At the MS2 level, wurtzite InN [P63mc] shows a cell volume per atom of 16 Å³ per atom. As measured, it has a volume of 15.39 Å³/atom (diffraction).
According to r2SCAN+D4, brucite Mg(OH)2 has a cell volume per atom of 8 Å³ per atom. Experimentally, it has a volume of 8.20 Å³/atom (diffraction).
According to AM05, Nb2C [Pnma] has a cell volume per atom of 14 Å³ per atom.
According to DFT-PBE, double perovskite Ca3WO6 has a cell volume per atom of 13 Å³ per atom. In experiments on it, the volume is 12.91 Å³/atom (diffraction).
According to RPBE, Rb2Zn3(SeO3)4 [P21/c] has a cell volume per atom of 21 Å³ per atom. As measured, it has a volume of 17.32 Å³/atom (293 K, diffraction).
According to r2SCAN0, Ba6Ge25 [P4132] has a cell volume per atom of 25 Å³ per atom.
At the RPBE level, rhombohedral Sb2Te3 (remark: it relaxed far from the starting structure) shows a cell volume per atom of 43 Å³ per atom. In experiments on Sb2Te3 (R-3m), the volume is 31.97 Å³/atom (302 K, diffraction).
At the optB88-vdW level, calcite CaCO3 [R-3c] shows a cell volume per atom of 12 Å³ per atom. As measured, it has a volume of 12.25 Å³/atom (diffraction).